Computed values

Crystal  Symmetry  System  Theory  Remark  Calculated energy gap [eV]  measured
MgP2SnS6  C2  -  HSE06@PBE  -  2.3  -
CsCl-type potassium chloride(110) surface  -  7.9 Å slab  PBE0@PBE  -  6.2  bulk KCl (Fm-3m): band gap 8.7 eV
W2MoS4Se2  Cm  freestanding sheet, 2L  rev-vdW-DF2  -  1.1  -
tin disulfide(001) surface  Fd-3m  7.8 Å slab  PBEsol  -  1.0  bulk SnS2 (P-3m1): band gap 2.2 eV (298 K, direct)
wurtzite MgO  P63mc  (11-20) surface, 5.0 Å film  HSE06@PBE  -  4.4  bulk MgO (rock-salt, Fm-3m): band gap 7.8 eV (approximate)
niobium nitride  -  (10-10)-oriented film, approx. thickness 8 Å, Ta instead of the outermost Nb  PBEsol  -  0.0  -
InGaSeTe  R3m  freestanding sheet, 3L  HSE06@PBE  -  1.3  -
alpha-cesium perrhenate(001) surface  -  11.0 Å slab  r²SCAN  -  4.5  -
Rb2KAsCl6  Fm-3m  -  r²SCAN  -  3.7  -
α-tin monoselenide  -  freestanding sheet, 3L  LDA  doubtful: the k-points may have missed a band edge, or a crossing of bands  0.7  SnSe (alpha phase, Pnma): band gap 1.4 eV (few layers, film, 6 layers, 4.2 K, scanning tunneling spectroscopy)
InAl3P2Sb2  Pmm2  -  GW (G0W0@PBE)  -  1.0  -
silica(110) surface  I-4  6.3 Å slab  PBE+D3  -  3.5  bulk SiO2 (amorphous, fused silica): band gap 9.0 eV (298 K)
SrBiO2I(100) surface  Cmcm  11.7 Å slab  HSEsol  -  2.6  -
rutile tungsten dioxide  -  -  r²SCAN+rVV10  -  0.0  -
Al2AsSb  P3m1  -  PBE0@PBE  -  1.6  -
zinc-blende CdS  F-43m  (110) surface, 6.2 Å film  GLLB-SC  -  3.3  bulk CdS (cubic, F-43m): band gap 2.41 eV
Ti3ZrO8  P-42m  -  HSE06  -  4.0  -
3C-SiC  F-43m  (110) surface, 9.3 Å film, hydrogen-capped  LDA  -  2.0  bulk SiC (F-43m): band gap 2.3 eV
half-Heusler VFeSb(110) surface  -  6.1 Å slab  PBEsol  doubtful  0.0  -
ZrTiSiGe  P21/m  (010) surface, 3.7 Å film  PBE  -  0.0  -
VCo2NiSi2  Pmn21  -  rVV10  -  0.0  -
NiAs-type NiTe  P63/mmc  (11-20) surface, 9.9 Å film  PBEsol  -  0.0  -
HfPtSe4  P2/m  -  LDA  -  0.0  -
InAlGa2P4(010) surface  Cm  9.9 Å slab  HSE06@PBE  -  2.2  -